Simulation summary

Compound & Space group & Case & Theory & Remark & Result & measured \\
\hline
CuPt-ordered InP₀.₅As₀.₅ & R3m, No. 160 & - & HSE & - & volume per atom 27.1 Å³ per atom & - \\
CaNa₄Sb₂ & R3̄m, No. 166 & - & GGA-PBEsol & - & bulk modulus K 26 GPa & - \\
CdPd5As & P4/mmm & - & PET-OMat-S (machine-learned potential) & without LO-TO splitting & ω_max(Γ) 224 1/cm & - \\
LiYS₂ & P2/m, No. 10 & - & PET-OMAD-S (machine-learned potential) & without LO-TO splitting & ω_max(Γ) 389 1/cm & - \\
TlPS₂Se₂ & C2, No. 5 & - & GGA-PBEsol & doubtful & average electron effective mass 0.19 m_0 & - \\
Hg₃GaAu₄Mg₄ & P4̄3m, No. 215 & - & rev-vdW-DF2 & doubtful & mean density of states in a window of roughly ±0.4 eV centred on E_F 0.419 states/eV per atom & - \\
PbCd₃Se₄ & R3m, No. 160 & - & SevenNet-0 (machine-learned potential) & - & enthalpy of formation -0.58 eV atom⁻¹ & - \\
SnNaAs & R3m, No. 160 & - & GGA-PBEsol & without LO-TO splitting & ω_max(Γ) 222 1/cm & - \\
AgLaBaS₃ & Cmcm, No. 63 & uniaxially strained by +3% along [001], zero transverse strain & GGA-PBEsol & - & lowest optical phonon frequency at Γ (imaginary shown as negative) 47.89 1/cm & - \\
Rb₂KCsTe₂ & P3̄m1, No. 164 & - & vdW-DF & - & volume per atom 44.9 Å³ per atom & - \\
ordered Zr₃Se₁.₅S₀.₅ & Amm2, No. 38 & - & HSE06+D3(BJ) & - & Zr₃Se₂–Zr₃S₂ mixing energy (I4/mmm endmembers as reference) 10.47 meV per atom & - \\
Al₆Ir₂CoNbTi₂ & Amm2, No. 38 & - & r²SCAN & - & enthalpy of formation -0.65 eV atom⁻¹ & - \\
TiGeO4 & I-4m2 & +1.2% biaxial strain in the (001) plane & GGA-PBEsol & doubtful & in-plane (⊥ c) lattice thermal conductivity at room temperature 21.40 W/m·K; orientation-averaged phonon thermal conductivity at room temperature for isotopically pure material 19.93 W/m·K & - \\
Ag₂SrBaSe₃ & Cm, No. 8 & - & r²SCAN+D3(BJ)-ATM & doubtful: it includes the strain energy of another functional's geometry & enthalpy of formation -1.39 eV atom⁻¹ & - \\
rhombohedral KNbO3 & R3m & +1.5% uniaxial strain along [1-100], other dimensions held & WC & - & calculated minimum direct band gap 3.283 eV & - \\
ZnBeB & F4̄3m, No. 216 & - & AM05 & - & lowest optical phonon frequency at Γ (imaginary shown as negative) 351.9 1/cm & - \\
GaAlRh₃Fe & I4/mmm, No. 139 & - & HSE & - & calculated band gap E_g 0.00 eV & - \\
CuPt & Pmma, No. 51 & - & PBEsol+SOC & - & mean density of states in a window of roughly ±0.2 eV centred on E_F 0.889 states/eV per atom & - \\
ThAg₂Rb₂O₄ & C2/m, No. 12 & - & GGA-PBEsol & - & relative permittivity ε_r (electronic contribution, averaged over directions) 4.445; n_avg (long-wavelength limit, mean over directions) 2.108 & - \\
SrBa₂F₆ & Immm, No. 71 & - & GGA-PBEsol & - & lowest optical phonon frequency at Γ (imaginary shown as negative) 83.13 1/cm; relative permittivity ε_r (electronic contribution, averaged over directions) 2.383; n_avg (long-wavelength limit, mean over directions) 1.544 & - \\
BiLuAgLiTe₄ & P2/m, No. 10 & - & r²SCAN & - & calculated band gap E_g 0.00 eV & - \\
HfZrO4 & P-4m2 & +4.5% shear strain between [001] and [110] & GGA-PBEsol & - & lowest optical phonon frequency at Γ (imaginary shown as negative) 104.3 1/cm; lattice thermal conductivity in the c direction at room temperature 3.164 W/m·K & - \\
silica & I4̄2d, No. 122 & - & GGA-PBEsol & - & volume per atom 15.2 Å³ per atom & SiO2 (P3221): volume 12.55 Å³/atom (diffraction) \\
Cu₂MgSiS₃Se & Cm, No. 8 & - & HSE & - & calculated band gap E_g 2.68 eV & - \\